Computed values

PBEsol run on rubidium hexafluoroarsenate(V) (RbAsF6) (No. 148) finished: low-frequency dielectric constant = 5.3
LDA run on FeSi-type RuSi (P213) finished: computed E_gap = 0.21 eV [measured: band gap = 0.31 eV (activated resistivity)]
GW (G0W0@PBE) run on HfZrO4 (Pmmn), +3% uniaxial strain along [010], other dimensions held finished: computed E_g (direct) = 5.607 eV
PBE+D3(BJ) run on KLuO6Sn2 (No. 123) finished: computed E_gap = 0.97 eV
PET-OMat-S (machine-learned potential) run on Fe3CoPdNi7 (Pmm2) (remark: without LO-TO splitting) finished: maximum zone-center phonon frequency (no LO-TO splitting) = 274 cm⁻¹
r2SCAN run on YAuH2O4 (Pm) (remark: doubtful: it includes the strain energy of another functional's geometry) finished: enthalpy of formation = -1.50 eV per atom
PBE run on Li3PS3Se (No. 38) (remark: doubtful) finished: average electron effective mass = 1.11 m_e
PBEsol run on MnSb (P63/mmc) finished: total magnetic moment per atom = 1.42 μ_B/atom [measured: saturation moment per atom = 1.75 μB]
PBE run on cubic perovskite barium zirconium oxide, -1.6% biaxial strain in the (110) plane finished: softest optical mode frequency at q = 0 (negative if unstable) = 91.79 cm⁻¹, average high-frequency dielectric constant = 4.877 [measured: unstrained BaZrO3 (Pm-3m): electronic permittivity = 4]
LDA run on Lu2NbSc (No. 25) finished: N(E) within ~0.2 eV of E_F = 1.168 states/eV per atom, average electron speed at the Fermi level = 2.394 10⁵ m/s
LAK run on HfTaCSi (R3m), at 10 GPa finished: N(E) within ~0.2 eV of E_F = 0.556 states/eV per atom, average electron speed at the Fermi level = 4.682 10⁵ m/s
PBEsol run on GaMg2P4V (No. 82), +1% biaxial strain in the (100) plane finished: volume = 21.9 Å³ per atom
optB88-vdW run on Ba2O6TiZr (No. 123) (remark: doubtful) finished: average electron effective mass = 0.69 m_e
MACE-MPA-0 (machine-learned potential) run on Th2N2BrCl (P21/m), +1.5% biaxial strain in the (001) plane finished: E_strain = 3.706 meV atom⁻¹, avg. in-plane stress (+ = tension) = 1.835 GPa
SevenNet-l3i5 (machine-learned potential) run on PbHf3Se8 (Cmmm) finished: volume = 28.2 Å³ per atom
MS2 run on NSeZr2 (No. 123), on the lattice of Zr2NS finished: N(E) within ~0.2 eV of E_F = 0.522 states/eV per atom, average electron speed at the Fermi level = 7.798 10⁵ m/s
PBE+D3(BJ) run on Bi2SeTe (No. 156), +0.75% biaxial strain in the (0001) plane finished: strain component in the direction normal to (0001) = -0.847 %
PBE run on BaSrZr2Se6 (P-6m2) finished: computed E_gap = 0.00 eV
revPBE run on L21 AlFe2V finished: polycrystalline longitudinal sound velocity = 7.660 km/s, aggregate shear-wave velocity V_S = 4.507 km/s, Debye temperature from elastic constants = 651.9 K
LDA run on Co3Cr3Ir2 (No. 187), +1.6% biaxial strain in the (0001) plane finished: volume = 11.4 Å³ per atom
r2SCAN run on hcp copper (No. 194), +2.4% biaxial strain in the (11-20) plane finished: N(E) within ~0.2 eV of E_F = 0.312 states/eV per atom, average electron speed at the Fermi level = 10.12 10⁵ m/s, avg. in-plane stress (+ = tension) = 5.456 GPa
GFN1-xTB (tight binding) run on GeN4Si2 (No. 6), +1.5% biaxial strain in the (100) plane, other dimensions held finished: average electron effective mass = 0.79 m_e
PBE+U run on Ag4Fe3O8V (No. 1) finished: volume = 12.9 Å³ per atom
r²SCAN+SOC run on cubic dimagnesium silicide finished: enthalpy of formation = -0.20 eV per atom [measured: formation enthalpy = -63.59 kJ/mol (cubic)]